DFT results

Crystal & Symmetry & System & Method & Remark & Result & experimental value \\
\hline
hcp gold & - & - & DFT (LDA) & - & density of states N(E) averaged over approximately E_F ± 0.2 eV 0.297 states/eV per atom; average band velocity magnitude at E_F 12.94 10⁵ m/s & - \\
Heusler Ni2MnSn & No. 225 & (111) in-plane biaxial strain of +1.6% & DFT-PBEsol & - & total magnetic moment per atom 0.99 μB/atom & unstrained Ni2MnSn (Fm-3m): saturation moment per atom = 1.012 μB (saturation magnetisation) \\
hcp Y & P63/mmc & - & DFT-PBEsol & - & softest optical mode frequency at q = 0 (negative if unstable) 89.57 cm⁻¹ & - \\
HfTa2Nb2C5 & No. 44 & - & DFT-r2SCAN & doubtful: it includes the strain energy of another functional's geometry & ΔH_f -0.78 eV atom⁻¹ & - \\
diamond-cubic germanium & - & at a pressure of 8 GPa & DFT (LDA) & - & calculated energy band gap 0.33 eV & - \\
Fe2CoNi & No. 123 & -2.25% uniaxial deformation along [100] & rev-vdW-DF2 & - & electronic DOS g(E_F) 1.228 states/eV per atom; average band velocity magnitude at E_F 2.792 10⁵ m/s; spin polarization near the Fermi level -22.64 %; maximum local spin moment 2.381 Bohr magnetons & - \\
wurtzite indium(III) nitride & No. 186 & - & LDA (VWN) & - & calculated energy band gap 0.00 eV & band gap = 0.69 eV \\
MgZn2O3 & No. 186 & (10-10) in-plane biaxial strain of +3% & rigid-ion Morse (force field) & - & atomic volume 12.0 Å³ per atom & - \\
rock-salt ytterbium monoselenide & - & (001) in-plane biaxial strain of +1% & DFT-PBEsol & 4f levels left out & strain energy E_s 2.287 meV/atom; mean in-plane normal stress in the tension-positive convention 1.495 GPa & - \\
Hf2ZrO6 & No. 164 & at a pressure of 15 GPa & PET-OMAD-S (machine-learned potential) & - & atomic volume 10.1 Å³ per atom & - \\
CoFePt6 & No. 139 & - & MACE-MPA-0 (machine-learned potential) & - & atomic volume 14.8 Å³ per atom & - \\
W3S4Se2 & - & 2D slab, biaxially strained in plane by +1.2% & HSE06@PBE & doubtful & ionization energy 5.41 eV & - \\
SnSi3C2Ge2 & P3m1 & +2% biaxial strain in the (0001) plane & GFN1-xTB (tight binding) & - & density of states N(E) averaged over approximately E_F ± 0.4 eV 0.106 states/eV per atom; strain energy E_s 7.866 meV/atom; mean in-plane normal stress in the tension-positive convention 3.558 GPa & - \\
hafnium disulphide & - & 2D slab & DFT (LDA) & - & electron affinity 5.40 eV & - \\
Ge3Si & No. 160 & -3% biaxial strain parallel to (10-10), zero out-of-plane strain & DFT-PBE & doubtful: the gap is so narrow that the bands may be inverted & CBM effective mass 0.09 m_e & - \\
CsCl-type RhIn & - & - & DFT-PBEsol & - & atomic volume 16.2 Å³ per atom & volume = 16.32 Å³/atom (diffraction) \\